DFT results

Within rVV10, CO2 (space group P42/mnm) (at p = 1.5 GPa) is found to have a bulk modulus of 20 GPa. In the lab, CO2 (Pa-3) at ambient pressure shows a bulk modulus of 8 GPa (from measured speeds of sound).
Within PET-MAD-S 1.6 (machine-learned potential), Sc3InGa2N6 (space group Amm2) is found to have a lowest optical phonon at the zone centre (negative if imaginary) of -94.33 cm⁻¹.
Within r²SCAN, Na2TeO4 (space group I4/mmm) is found to have a volume of 12.8 Å³ per atom. In the lab, Na2TeO4 (Pbcn) shows a volume of 13.22 Å³/atom (diffraction).
Within LAK, PtCo3Al4 (space group Im-3m) is found to have a density of states within about 0.2 eV of the Fermi level of 0.347 states/eV per atom, a spin polarisation near the Fermi level of 13.33 % and a largest spin moment on one atom of 0.960 μB.
AlB2-type CrB2 (ε_biax = +3% in the (0001) plane, all other strains zero) was studied in HSE, where its magnetic moment equals 0.74 μB per atom.
Lu6TaO12 (space group R-3) (in the unit cell of Y6TaO12) was studied in GGA-PBEsol, where its mean distance to the nearest neighbour equals 2.119 Å and its mean distance from the Lu site to its 7 nearest neighbours equals 2.317 Å.
Within HSE, Mo3W5 (space group Im-3m) is found to have a volume of 15.7 Å³ per atom.
Within PBEsol+DMFT, Ni2Co3In3 (space group P-62m) is found to have a calculated band gap of 0.00 eV.
Ir4MgZnHf2 (space group I4/mmm) was studied in LDA (remark: doubtful: it includes the strain energy of another functional's geometry), where its formation energy equals -0.70 eV per atom.
IrPTe (space group Pmn21) was studied in r²SCAN, where its electron effective mass equals 0.46 electron masses.
NiRh2Ge3 (space group P-3m1) was studied in r²SCAN, where its density equals 9.724 g/cm³, its mean distance to the nearest neighbour equals 2.574 Å, its lattice constant a equals 4.225 Å, its lattice constant c equals 5.329 Å and its mean distance from the Ge site to its first shell of neighbours equals 2.741 Å.
Within PET-OMat-S (machine-learned potential), ScGaN2 (space group P3m1) (at 3 GPa) is found to have a volume of 13.0 Å³ per atom.
Within rev-vdW-DF2, B4N2PSb (space group Cm) ((100)-plane biaxial strain: -1%) (remark: doubtful) is found to have an energy relative to the unstrained cell of 2.711 meV/atom.
Within MVS, Ti4Mo3 (space group Cm) is found to have a density of states within about 0.2 eV of the Fermi level of 1.053 states/eV per atom.
C15 ZrCo2 (space group Fd-3m) ((001)-plane biaxial strain: +1%) was studied in GGA-PBEsol (remark: without LO-TO splitting), where its highest zone-center phonon equals 305 cm⁻¹.
Ca2AsI (space group P3m1) was studied in GGA-PBEsol (remark: without LO-TO splitting), where its highest zone-center phonon equals 235 cm⁻¹.
Within SevenNet-l3i5 (machine-learned potential), Sc7AlN8 (space group Imm2) (at 8 GPa) is found to have a volume of 12.5 Å³ per atom.
Within HSE06+D3(BJ), C16H24B2P2 (space group P-1) is found to have an electron effective mass of 2.03 electron masses.
CuZnS2O8 (space group C2/m) was studied in SevenNet-l3i5 (machine-learned potential), where its formation energy equals -1.21 eV per atom.
MnFe3Pt12 (space group Im-3m) was studied in MACE-MPA-0 (machine-learned potential) (remark: not the ground state), where its volume equals 15.0 Å³ per atom.
Y2CoPt (space group P4/mmm) was studied in rSCAN (remark: doubtful: it includes the strain energy of another functional's geometry), where its formation energy equals -0.75 eV per atom.
delafossite LaCuO2 was studied in GGA-PBEsol, where its calculated band gap equals 2.41 eV.
Cd2Zn5S5Se2 (space group R3m) was studied in HSE, where its calculated smallest direct gap equals 2.432 eV.
Within r2SCAN+D3(BJ), nevskite (BiSe) is found to have a volume of 30.0 Å³ per atom. Measurements on BiSe (Fm-3m) find a volume of 26.87 Å³/atom (diffraction).